DFT results

At the DFT (r2SCAN) level, B2 MgSc in Pm-3m (-0.8% uniaxial strain along [110]) shows a N(E) within ~0.2 eV of EF of 1.066 states/eV per atom, an average Fermi velocity of 3.681 10⁵ m/s, an energy difference ΔE with respect to the unstrained lattice of 0.347 meV atom⁻¹ and a uniaxial normal stress (compression negative) of -0.589 GPa. According to DFT-PBE, Sb in Pm-3m (remark: doubtful) has a N(E) within ~0.2 eV of EF of 0.502 states/eV per atom. At the DFT (r2SCAN) level, hexagonal Re in No. 194 (uniaxial [0001] strain of +3%, laterally clamped) shows a N(E) within ~0.2 eV of EF of 0.675 states/eV per atom, an average Fermi velocity of 5.800 10⁵ m/s, an energy difference ΔE with respect to the unstrained lattice of 27.79 meV atom⁻¹ and a uniaxial normal stress (compression negative) of 19.45 GPa. According to DFT-PBE, a 2D sheet of SnMoSe4 has a N(E) within ~0.2 eV of EF of 0.356 states/eV per atom. At the DFT (r2SCAN) level, cubic LaFeO3 shows a N(E) within ~0.2 eV of EF of 0.304 states/eV per atom, a spin polarisation near the Fermi level of -35.80 % and a max. atomic spin moment ms of 3.648 μ_B. In the lab, LaFeO3 (Pnma) shows an ordered moment of 4.65 μB (for Fe, 43 K, neutron powder diffraction). According to DFT-PBEsol, cubic TaGe in No. 216 has a N(E) within ~0.2 eV of EF of 0.832 states/eV per atom and an average Fermi velocity of 3.794 10⁵ m/s. At the LAK level, Ni5AuSn2 in Amm2 (-3% uniaxial strain along [010]) shows a N(E) within ~0.2 eV of EF of 0.514 states/eV per atom. According to DFT (LDA), B1 CrN (remark: not the ground state) has a N(E) within ~0.2 eV of EF of 0.842 states/eV per atom, an average Fermi velocity of 3.465 10⁵ m/s, a spin polarisation near the Fermi level of 15.43 %, a G_VRH of 117.2 GPa, a modulus of elasticity (Hill average) of 315.6 GPa and an elastic constant C11 of 653.0 GPa. Experiment gives it a Young's modulus of 400 GPa (298 K). Experiment gives CrN (Fm-3m) a C11 of 540 GPa (film, X-ray diffraction strain analysis of a polycrystalline coating). According to DFT (r2SCAN), orthorhombic TiNi2Zn in No. 47 has a N(E) within ~0.2 eV of EF of 0.731 states/eV per atom and an average Fermi velocity of 3.482 10⁵ m/s. At the DFT (r2SCAN) level, tetragonal KLaNb2O6 in No. 123 (shear strain of +3.6% between the [001] and [100] directions) shows a N(E) within ~0.2 eV of EF of 0.288 states/eV per atom, an energy difference ΔE with respect to the unstrained lattice of 3.488 meV atom⁻¹ and a shear stress τ of 2.411 GPa. According to LAK, W3Mn3Pt2 in P-6m2 (+3% biaxial strain in the (11-20) plane) has a N(E) within ~0.2 eV of EF of 0.829 states/eV per atom. According to DFT-PBEsol, tetragonal K2ZrMoO6 in No. 123 (at 8 gigapascals) has a N(E) within ~0.2 eV of EF of 0.117 states/eV per atom. At the DFT-PBE level, cubic RuRhAl2 in No. 225 (same cell size and shape as RuCoAl2) shows a N(E) within ~0.2 eV of EF of 0.265 states/eV per atom and an average Fermi velocity of 8.493 10⁵ m/s. According to DFT-PBEsol, trigonal MnCuAsBr in No. 156 (at 4 gigapascals) has a N(E) within ~0.2 eV of EF of 0.447 states/eV per atom, an average Fermi velocity of 3.394 10⁵ m/s, a spin polarisation near the Fermi level of 9.13 % and a max. atomic spin moment ms of 3.483 μ_B. According to DFT-PBEsol, B2 NiAl in No. 221 has a N(E) within ~0.2 eV of EF of 0.411 states/eV per atom and an average Fermi velocity of 7.403 10⁵ m/s. According to MS2, tetragonal LaScB4C4 in No. 83 has a N(E) within ~0.2 eV of EF of 0.196 states/eV per atom. According to DFT-PBE, HfNb4N5 in I4/mmm (at 6 GPa) has a N(E) within ~0.2 eV of EF of 0.370 states/eV per atom. According to SCAN, trigonal ordered Sn0.5Si1.5GeC in No. 156 has a N(E) within ~0.2 eV of EF of 0.069 states/eV per atom. At the rev-vdW-DF2 level, SnWS4 in P2/m (at 1 GPa) shows a N(E) within ~0.2 eV of EF of 0.276 states/eV per atom. According to PBE+D3(BJ), orthorhombic SbB3N4 in No. 25 has a N(E) within ~0.2 eV of EF of 0.235 states/eV per atom. According to DFT (r2SCAN), fluorite-type CoSi2 in Fm-3m (at 12 GPa) has a N(E) within ~0.2 eV of EF of 0.302 states/eV per atom and an average Fermi velocity of 8.224 10⁵ m/s. According to DFT-PBE, Ru3Ga2Sb2 in C2/m has a N(E) within ~0.2 eV of EF of 0.633 states/eV per atom. According to WC, a 2D sheet of MoReSe4 (+1.5% uniaxial strain along the shortest lattice vector) has a N(E) within ~0.2 eV of EF of 0.531 states/eV per atom. At the DFT-PBE level, rhombohedral TaWC2 in No. 166 shows a N(E) within ~0.2 eV of EF of 0.371 states/eV per atom and an average Fermi velocity of 7.587 10⁵ m/s. At the DFT-PBEsol level, orthorhombic SrSi in No. 63 (same cell size and shape as CaSi) shows a N(E) within ~0.2 eV of EF of 0.358 states/eV per atom, an average Fermi velocity of 3.559 10⁵ m/s, a direction-averaged ωp of 2.541 eV and a direction-averaged resistivity scaling figure of merit (ρ0λ) of 32.09 10⁻¹⁶ Ω m². According to DFT (LDA), rhombohedral LaY4P5 in No. 166 has a N(E) within ~0.2 eV of EF of 0.131 states/eV per atom. At the rev-vdW-DF2 level, TaMoS2Te2 in P3m1 (at 2 GPa) shows a N(E) within ~0.2 eV of EF of 0.614 states/eV per atom. According to DFT-PBEsol, orthorhombic Ni3Ag3Sn2 in No. 38 (-3% (001) biaxial strain) has a N(E) within ~0.2 eV of EF of 0.572 states/eV per atom, an energy difference ΔE with respect to the unstrained lattice of 10.61 meV atom⁻¹ and an average in-plane normal stress (+ tensile, − compressive) of -3.416 GPa. At the DFT (r2SCAN) level, antiperovskite Co4N (same cell size and shape as Mn4N) shows a N(E) within ~0.2 eV of EF of 1.218 states/eV per atom, a spin polarisation near the Fermi level of -90.05 %, an elastic constant C11 of 106.1 GPa, an elastic constant C12 of 31.44 GPa, an elastic constant C44 of -28.66 GPa and a max. atomic spin moment ms of 2.118 μ_B. In the lab, Co4N (Pm-3m) shows an ordered moment of 1.48 μB (film, for Co, 300 K, XMCD). At the DFT-PBEsol level, orthorhombic PtNi2 in No. 71 shows a N(E) within ~0.2 eV of EF of 1.476 states/eV per atom, an average Fermi velocity of 2.682 10⁵ m/s, a spin polarisation near the Fermi level of -68.58 %, a max. atomic spin moment ms of 0.690 μ_B, a direction-averaged ωp of 6.305 eV and a direction-averaged resistivity scaling figure of merit (ρ0λ) of 5.171 10⁻¹⁶ Ω m². At the DFT-PBE level, L12 Fe3Ga in Pm-3m (-2.4% uniaxial strain along [001]) shows a N(E) within ~0.2 eV of EF of 0.456 states/eV per atom, a spin polarisation near the Fermi level of -33.97 %, a max. atomic spin moment ms of 2.424 μ_B, an energy difference ΔE with respect to the unstrained lattice of 0.909 meV atom⁻¹ and a uniaxial normal stress (compression negative) of -1.010 GPa. Measurements on unstrained Fe3Ga (Fm-3m) find an ordered moment of 1.5 μB (for Fe, 298 K, site A). According to SCAN, HfCrTiN3 in P3m1 (remark: not the ground state) has a N(E) within ~0.2 eV of EF of 0.310 states/eV per atom, a spin polarisation near the Fermi level of -11.68 % and a max. atomic spin moment ms of 2.326 μ_B.